Simulation summary

r2SCAN, of the electrons alone, at long wavelengths gives monoclinic La2BeO4 (P2_1/c, monoclinic) an optical index n of 2.123 and a n_max − n_min of 0.063.
r2SCAN, of the electrons alone, at long wavelengths gives Bi2TeF4 (R-3m) an optical index n of 2.865 and a n_max − n_min of 0.183.
r2SCAN, of the electrons alone, at long wavelengths gives monoclinic Li4CaSn4Te7 (P2_1/m, monoclinic) an optical index n of 3.755 and a n_max − n_min of 0.790.
PBE, of the electrons alone predicts that trigonal SnB2O3F2 (P31m, trigonal) has an optical index n of 1.816 and a n_max − n_min of 0.040.
r2SCAN, of the electrons alone, at long wavelengths gives orthorhombic HCN an optical index n of 1.433 and a n_max − n_min of 0.240. In experiments on HCN (Imm2), the refractive index is 1.39 (film, at 670 nm, 120 K, two-laser interferometry).
r2SCAN, of the electrons alone, at long wavelengths gives monoclinic BaSiN2 (C2/c, monoclinic) an optical index n of 2.118 and a n_max − n_min of 0.067.
r2SCAN, of the electrons alone, at long wavelengths gives CaAgSb (Pnma) an optical index n of 3.720 and a n_max − n_min of 0.195.
r2SCAN, of the electrons alone, at long wavelengths predicts that CsBiF6 (R-3) has an optical index n of 1.491 and a n_max − n_min of 0.013.
r2SCAN, of the electrons alone, at long wavelengths gives Na2WO4 (C2/c) an optical index n of 1.796 and a n_max − n_min of 0.136. In experiments on Na2WO4 (Fd-3m), the refractive index is 1.679 (powder, at 589 nm, grain immersion).
HSE06, of the electrons alone, at long wavelengths gives Bi2Ti4O11 (C2/c) an optical index n of 2.319 and a n_max − n_min of 0.106.
r2SCAN, of the electrons alone, at long wavelengths predicts that monoclinic Mg2V2O7 (C2/m, monoclinic) has an optical index n of 2.013 and a n_max − n_min of 0.241.
r2SCAN, of the electrons alone, at long wavelengths predicts that rhombohedral CsTa(BO3)2 (R3m, rhombohedral) has an optical index n of 1.711 and a n_max − n_min of 0.211.
HSE06, of the electrons alone, at long wavelengths predicts that monoclinic BaAl2Si2O8 (C2/c, monoclinic) has an optical index n of 1.574 and a n_max − n_min of 0.011. Measurements on it find a refractive index of 1.59 (celsian, at 589 nm, single value for birefringent crystal) and a size of the birefringence of 0.01 (celsian, at 589 nm).
r2SCAN, of the electrons alone gives ScOI (P21/c) an optical index n of 2.101 and a n_max − n_min of 0.259.
r2SCAN, of the electrons alone, at long wavelengths predicts that triclinic CdReCO6 (P-1, triclinic) has an optical index n of 1.659 and a n_max − n_min of 0.122.
r2SCAN, of the electrons alone, at long wavelengths predicts that stishovite (SiO2) (P4_2/mnm, tetragonal) has an optical index n of 1.805 and a n_max − n_min of 0.046. Experiment gives it a refractive index of 1.8 (stishovite) and a size of the birefringence of 0.027 (stishovite, at 589 nm).
r2SCAN, of the electrons alone predicts that trigonal CsBi(SO4)2 (P-3, trigonal) has an optical index n of 1.683 and a n_max − n_min of 0.028.
r2SCAN, of the electrons alone, at long wavelengths predicts that tetragonal Sr4Al6WO16 (I-4, tetragonal) has an optical index n of 1.619 and a n_max − n_min of 0.005.
r2SCAN, of the electrons alone, at long wavelengths gives CaAl2Te4 (I-4) an optical index n of 2.538 and a n_max − n_min of 0.129.
r2SCAN, of the electrons alone, at long wavelengths gives hexagonal NaBeBO3 (P6_3/m, hexagonal) an optical index n of 1.578 and a n_max − n_min of 0.098.
r2SCAN, of the electrons alone, at long wavelengths predicts that monoclinic NaHoTi2O6 (Pm, monoclinic) has an optical index n of 2.340 and a n_max − n_min of 0.102.
r2SCAN, of the electrons alone predicts that R-Nb2O5 has an optical index n of 2.171 and a n_max − n_min of 0.079. In experiments on Nb2O5 (B, C2/c), the refractive index is 2.64 (at 632.8 nm).
r2SCAN, of the electrons alone, at long wavelengths gives monoclinic NaSbP2Se6 (P2_1, monoclinic) an optical index n of 2.632 and a n_max − n_min of 0.169.
r2SCAN, of the electrons alone predicts that rock-salt PbSe (Fm-3m, cubic) has an optical index n of 4.193 and a n_max − n_min of 0.000. Measurements on it find a refractive index of 4.65 (at 1240 nm).
r2SCAN, of the electrons alone, at long wavelengths gives Li2TaSbO6 (P-1) an optical index n of 1.879 and a n_max − n_min of 0.311.
r2SCAN, of the electrons alone, at long wavelengths gives orthorhombic BaCa2TiO5 (Immm, orthorhombic) an optical index n of 2.087 and a n_max − n_min of 0.052.
r2SCAN, of the electrons alone, at long wavelengths gives orthorhombic YBiMoO6 (Pca2_1, orthorhombic) an optical index n of 2.211 and a n_max − n_min of 0.026.
r2SCAN, of the electrons alone, at long wavelengths gives orthorhombic Ho2ZnTiO6 (Pmc2_1, orthorhombic) an optical index n of 2.059 and a n_max − n_min of 0.077.
r2SCAN, of the electrons alone, at long wavelengths predicts that rhombohedral CsCaTaO4 (R-3, rhombohedral) has an optical index n of 1.646 and a n_max − n_min of 0.014.
r2SCAN, of the electrons alone, at long wavelengths gives monoclinic CuP2 (P2_1/c, monoclinic) an optical index n of 3.810 and a n_max − n_min of 0.157.
r2SCAN, of the electrons alone, at long wavelengths predicts that LiLuO2 (I41/amd) has an optical index n of 1.910 and a n_max − n_min of 0.016.
r2SCAN, of the electrons alone, at long wavelengths gives NaLi2Bi (Fm-3m) an optical index n of 3.112 and a n_max − n_min of 0.000.